* TiFe3B4 in Cmcm: DFT-PBE volume 8.6 Å³ per atom
* PtAl4 in I4/m: EAM (force field) lowest optical phonon at the zone centre (negative if imaginary) 135.4 cm⁻¹
* rutile HfO2 in P42/mnm: PW91 lowest optical phonon at the zone centre (negative if imaginary) 91.90 cm⁻¹
* Ga2SeS in P3m1: PBE+D3(BJ) bulk modulus 33 GPa
* GeBi3InTe7 in P3m1: r2SCAN+rVV10 volume 32.8 Å³ per atom
* LaSc2LuO6 in R3, at the lattice parameters of LaSc2BiO6: DFT-HSE06 calculated band gap 5.75 eV
* LiAlS2 in P3m1: DFT-PBEsol lowest optical phonon at the zone centre (negative if imaginary) 79.44 cm⁻¹, mean electronic relative permittivity 4.550
* Bi2RuFeO6 in R3, biaxially strained by -1.6% in the (0001) plane: MACE-MPA-0 (machine-learned potential) energy relative to the unstrained cell 4.239 meV/atom, mean in-plane stress, positive in tension -3.362 GPa
* PbPS3, ultrathin sheet, under an in-plane biaxial strain of +2%: DFT-PBE mean distance to the nearest neighbour 2.253 Å, height between the outermost atoms 3.416 Å, shortest distance from S to its first shell of neighbours 2.055 Å, longest distance from S to its first shell of neighbours 2.055 Å
* KCu2NbSe4 in Ama2, biaxially strained by -2.4% in the (001) plane: PW91 calculated smallest direct gap 1.456 eV
* Sn2PtS4Se2, ultrathin sheet, under an in-plane biaxial strain of -0.8%: PET-MAD-S 1.6 (machine-learned potential) energy relative to the unstrained cell 1.497 meV/atom, mean in-plane stress, positive in tension -0.769 N/m
* SnS in Pnma: DFT-PBEsol (remark: doubtful) mean electronic relative permittivity 18.51, long-wavelength refractive index (mean over directions) 4.303 [lab value: electronic permittivity 19 (single crystal, along b, 300 K, oscillator fit to polarised far-infrared reflectivity); SnS (Pnma): refractive index 3.6 (single crystal, doped, infrared reflectivity)]
* TiPt2PdSi4 in Pm: PET-OMat-S (machine-learned potential) energy of formation -0.57 eV per atom
* Na2MgSe2 in Ibam, +1.2% axial strain in the [001] direction: DFT-PBEsol energy relative to the unstrained cell 0.181 meV/atom, uniaxial stress, positive in tension 0.350 GPa
* WZ AlAs, at the lattice parameters of GaAs: MACE-MPA-0 (machine-learned potential) elastic constant C44 29.26 GPa
* InGaAl2O6 in R3: SevenNet-0 (machine-learned potential) (remark: without LO-TO splitting) top optical phonon 662 cm⁻¹